Within harmonic phonons (r2SCAN+U, with PBEsol+U's Born charges), α-MnMoO₄ is found to have a lowest q = 0 optical phonon wavenumber at the r2SCAN+U level (negative for an unstable mode) of 19 cm-1, a r2SCAN+U maximum zone-center phonon frequency without the nonanalytic correction of 951 cm-1, a minimum phonon frequency over cell-doubling q-points calculated with r2SCAN+U (negative values indicate imaginary modes) of -39 cm-1, a largest imaginary phonon frequency (r2SCAN+U, reported as negative, 0 if none) of -39 cm-1 and a highest r2SCAN+U phonon frequency of 986 cm-1. In the lab, it shows a highest zone-centre phonon of 944 cm⁻¹ (powder, Raman spectroscopy).

CuFeO3 [R-3] was studied in r2SCAN+U, harmonic, where its lowest q = 0 optical phonon wavenumber at the r2SCAN+U level (negative for an unstable mode) equals 184 cm-1, its r2SCAN+U maximum zone-center phonon frequency without the nonanalytic correction equals 602 cm-1, its minimum phonon frequency over cell-doubling q-points calculated with r2SCAN+U (negative values indicate imaginary modes) equals 130 cm-1, its largest imaginary phonon frequency (r2SCAN+U, reported as negative, 0 if none) equals 0 cm-1, its highest r2SCAN+U phonon frequency equals 612 cm-1 and its average phonon frequency (r2SCAN+U) equals 357 cm-1.

InV₃O₉ [C2/c] was studied in r2SCAN+U, harmonic, where its lowest q = 0 optical phonon wavenumber at the r2SCAN+U level (negative for an unstable mode) equals 30 cm-1, its r2SCAN+U maximum zone-center phonon frequency without the nonanalytic correction equals 1034 cm-1, its minimum phonon frequency over cell-doubling q-points calculated with r2SCAN+U (negative values indicate imaginary modes) equals 15 cm-1 and its highest r2SCAN+U phonon frequency equals 1044 cm-1.